DFT results

DFT-PBEsol gives AuCd (space group P6_3/mmc, #194) (on the lattice of AuSn) a D(E) averaged from about 0.2 eV below to about 0.2 eV above E_F of 0.268 states/eV per atom, an average v_F of 11.12 10⁵ m/s, an orientationally averaged unscreened plasma frequency of 6.933 eV, a Drude plasma frequency for light polarized in the basal plane of 7.072 eV, a Drude plasma frequency for light polarized along c of 6.647 eV and a directionally averaged resistivity–mean free path product of 12.71 10⁻¹⁶ Ω m².
PBE0@PBE predicts that Mg3ZnO4 (space group Pm-3m, #221) has a computed bandgap of 4.95 eV.
DFT-PBEsol gives barium monogermanide (space group Cmcm, #63) (remark: doubtful) a λ_ep of 0.226 and an electronic mean free path at T = 300 K of 8.348 nm.
DFT-r2SCAN predicts that Ti2GaC MAX phase has a cell volume per atom of 13.6 A^3/atom.
PBE0@PBE gives Ruddlesden-Popper barium orthostannate (space group I4/mmm, #139) (at 4.5 GPa) a computed bandgap of 5.42 eV.
PET-OMat-S (machine-learned potential) gives zirconium dialuminide (space group P6/mmm, #191) a cell volume per atom of 18.2 A^3/atom.
PW91 predicts that cubic perovskite CsCdBr3 (space group Pm-3m) has a ΔE_f of -1.47 eV/atom. In the lab, CsCdBr3 (P63/mmc) shows a formation enthalpy of -743 kJ/mol, or -1.54 eV/atom (powder, 298.1 K, solution calorimetry).
WC predicts that Li2AuSn (space group F-43m) (at 8 GPa) has a D(E) averaged from about 0.2 eV below to about 0.2 eV above E_F of 0.229 states/eV per atom and an average v_F of 11.19 10⁵ m/s.